Ti3Ir2NiIn2Si (space group No. 38) / SevenNet-l3i5 (machine-learned potential) / bulk modulus 126 GPa
V2WMn2 (space group No. 166) / MACE-MPA-0 (machine-learned potential) / bulk modulus 217 GPa
SrPbTe2 (space group No. 123), with the lattice vectors of CaPbTe2 / SG4 / bulk modulus 54 GPa
Sc4CoAu2Ga (space group No. 166) / MACE-MPA-0 (machine-learned potential) / bulk modulus 85 GPa
Mn3Ge (space group No. 223) / r2SCAN (remark: doubtful) / bulk modulus 85 GPa [observed: Mn3Ge (hexagonal, P63/mmc): bulk modulus = 66 GPa (resonant ultrasound spectroscopy)]
Pd6AuLi (space group No. 123) / PBEsol / bulk modulus 168 GPa
In4P2NSb (space group Pmm2) / PBEsol / bulk modulus 66 GPa
C3HClTe3 (space group P21/c) / rVV10 / bulk modulus 16 GPa
Pt2Tl3 (space group No. 164) / PET-OMat-S (machine-learned potential) / bulk modulus 78 GPa
TaZn3 (space group P-6m2) / HSE06 / bulk modulus 109 GPa
SrCuIn3 (space group I4mm) / HSEsol / bulk modulus 54 GPa
Ti3Fe4In (space group No. 123) / SevenNet-l3i5 (machine-learned potential) / bulk modulus 192 GPa
Sr2CoAl (space group No. 160), with the lattice vectors of Sr2PdAl / PET-OMat-S (machine-learned potential) / bulk modulus 7 GPa
PbHg3Te4 (space group I-42m) / SevenNet-0 (machine-learned potential) / bulk modulus 31 GPa
Mn5Pt (space group Cmmm) / PBEsol / bulk modulus 184 GPa
dimolybdenum nitride (space group No. 162) / r2SCAN / bulk modulus 314 GPa [observed: Mo2N (phase not stated): bulk modulus = 301 GPa]